- CrTaF6 (P4/mmm): r2SCAN meta-GGA volume 16 Å³/atom
- rhombohedral Cu$_5$Mg (R32, no. 155): r2SCAN meta-GGA volume 12 Å³/atom
- monoclinic SnNbTaTe$_6$ (Cm, no. 8): DFT-LDA volume 27 Å³/atom
- monoclinic Ga$_2$La$_5$ (C2/c, no. 15): r2SCAN meta-GGA volume 31 Å³/atom
- Ca4Zn4AsP3H4 (Cm): PET-OMat-S (machine-learned potential) volume 17 Å³/atom
- tetragonal PtCs$_2$F$_4$Cl$_2$ (I4/mmm, no. 139): DFT (PBEsol) volume 23 Å³/atom
- tetragonal Sn$_2$Ru (I4/mcm, no. 140): SevenNet-l3i5 (machine-learned potential) volume 20 Å³/atom [experimental value: volume 19.37 Å³/atom (diffraction)]
- cubic In$_2$SrO$_4$ (Fd$\bar{3}$m, no. 227): SOGGA11 volume 16 Å³/atom [experimental value: In2SrO4 (Pnma): volume 13.10 Å³/atom (diffraction)]